Simulation summary

- TiMnIrPd intermetallic (No. 131): MS1 formation energy -0.65 eV per atom
- Cs2InCrI6 (Fm-3m): DFT-PBEsol (remark: not the ground state) formation energy -1.05 eV per atom
- Cs₂KRbSe₆ (cesium potassium rubidium selenide) (No. 8): DFT (LDA) (remark: doubtful: it includes the strain energy of another functional's geometry) formation energy -0.81 eV per atom
- CrMn₂Pd intermetallic (No. 225): DFT-r2SCAN formation energy 0.07 eV per atom
- InScZnO4 (R3m): DFT-r2SCAN formation energy -2.45 eV per atom
- θ-dinickel silicide: DFT-r2SCAN formation energy -0.49 eV per atom; vs measured: Ni2Si (orthorhombic, Pnma): formation enthalpy = -34.1 kcal/mol (298 K)
- Ni₇Ge (nickel germanide) (No. 225): SCAN+rVV10 (remark: doubtful: it includes the strain energy of another functional's geometry) formation energy -0.14 eV per atom
- Na2SiS3 (C2/m): DFT-PBEsol formation energy -1.00 eV per atom
- Fe₅Ni₆Al intermetallic (No. 71): DFT-HSE06 (remark: doubtful: it includes the strain energy of another functional's geometry) formation energy -0.22 eV per atom
- Ta₂Nb₂Ru₅ intermetallic (No. 71): DFT-r2SCAN formation energy -0.24 eV per atom
- GeLa₆Pb₂ (No. 38): LAK (remark: doubtful: it includes the strain energy of another functional's geometry) formation energy -0.58 eV per atom
- Au₂ZnSnS₄ (gold zinc tin sulfide) (No. 121): DFT-r2SCAN formation energy -0.31 eV per atom
- BaAu₂ intermetallic (No. 191): OFR2 formation energy -0.76 eV per atom
- Cu2ZnSnSe4 (I-42m): DFT-PBEsol formation energy -0.37 eV per atom; vs measured: Cu2ZnSnSe4 (I-4): formation enthalpy = -392 kJ/mol (calorimetry of direct synthesis from the elements)
- Mg₂VO₃ (magnesium vanadium oxide) (No. 12): DFT-PBEsol formation energy -2.39 eV per atom
- V3Pt5 (Cmmm): DFT-PBEsol formation energy -0.50 eV per atom
- CoSbSe₄ (No. 12): MACE-MPA-0 (machine-learned potential) (remark: doubtful: it includes the strain energy of another functional's geometry) formation energy -0.19 eV per atom
- Ti₃GaC (titanium gallium carbide) (No. 221): DFT-PBEsol formation energy -0.69 eV per atom
- KTaF₆ (potassium hexafluorotantalate(V)) (No. 166): DFT-PBEsol formation energy -3.18 eV per atom
- As₄GaIn₅P₂ (No. 99): DFT-PBEsol formation energy -0.02 eV per atom
- RuTi₃Al₄ intermetallic (No. 123): DFT-PBEsol formation energy -0.42 eV per atom
- Ti₃MoCo₃Al intermetallic (No. 187): DFT-HSE06 (remark: doubtful: it includes the strain energy of another functional's geometry) formation energy 0.23 eV per atom
- LaYZn₂Ga₂ intermetallic (No. 164): DFT-PBEsol formation energy -0.59 eV per atom
- MgTaPtAu (I-4m2): PET-OMat-S (machine-learned potential) formation energy -0.50 eV per atom